First-principles data

| formula | space group | system | experimental value | method | remark | atomic volume [Å³ per atom] |
|---|---|---|---|---|---|---|
| CaZnCl4 | I41/a | - | - | DFT (PBEsol) | - | 22.7 |
| VTaNb₂C₂ | Cm | - | - | hybrid DFT (HSE06) | - | 13.1 |
| Pb₂SrRb₂Se₄ | C2/m | - | - | DFT (r2SCAN) | - | 35.0 |
| In6NP4As | P3m1 | at 2 GPa | - | DFT (r2SCAN) | - | 23.8 |
| Al₇AuCa₂ | P4mm | - | - | BLYP | - | 21.9 |
| Cd₃Te₂Se | Cmc2₁ | - | - | PET-MAD-S 1.6 (machine-learned potential) | - | 33.0 |
| ZnHfO3 | R3c | - | - | r2SCAN+D3(BJ)-ATM | - | 11.5 |
| Ga₄InMgS₈ | F-43m | under uniaxial strain of -3% in the [111] direction | - | hybrid DFT (HSE06) | - | 19.8 |
| Zr2S | P-3m1 | - | - | DFT (PBEsol) | doubtful: two programs disagree under PBEsol | 19.7 |
| Cr₂NbC₂N | Amm2 | - | - | DFT (PBEsol) | - | 9.0 |
| NbPt | P4/mmm | - | - | DFT (r2SCAN) | - | 16.2 |
| Rb₃BAs₂ | C2/c | pressurized to 1.5 GPa | Rb3BAs2 (C2/c) at ambient pressure: volume 34.62 Å³/atom (diffraction) | DFT (LDA) | - | 29.7 |
| Pd₃PtNb₂ | Pmm2 | - | - | hybrid DFT (HSE06) | - | 15.5 |
| PbNa₂I₄ | Cmmm | +1.2% biaxial strain parallel to (001) | - | PET-OMat-S (machine-learned potential) | - | 41.5 |
| Ag₃Ni₃O₄ | R-3m | - | - | PET-OMat-S (machine-learned potential) | - | 16.0 |
| Zn₂Cd₄Se₂Te₃S | P1 | +2% biaxial strain parallel to (100) | - | hybrid DFT (HSE06) | - | 29.9 |
| Co₃W₂MoV₃Ti₃ | Imm2 | - | - | DFT (PBEsol) | - | 13.3 |
| CuK₂RbCsAs₂ | R3m | - | - | hybrid DFT (HSE06) | - | 39.9 |
| Pb₂ScNbO₆ (lead scandium niobate) | P4/mmm | - | - | MACE-MPA-0 (machine-learned potential) | - | 13.9 |
| Sn2PtWS3Se5 | Pm | - | - | rVV10 | - | 24.1 |
| CaYAsS | R3m | - | - | DFT (LDA) | - | 22.7 |
| Pb3SnS4 | R-3m | at 8 GPa | - | DFT (LDA) | - | 21.8 |
| IrPtRu2Ni4Si4 | I4mm | - | - | PET-OMat-S (machine-learned potential) | - | 12.5 |
| AgGeSeS2 | C2/m | +3% biaxial strain in the (001) plane | - | r2SCAN+D3(BJ) | - | 23.6 |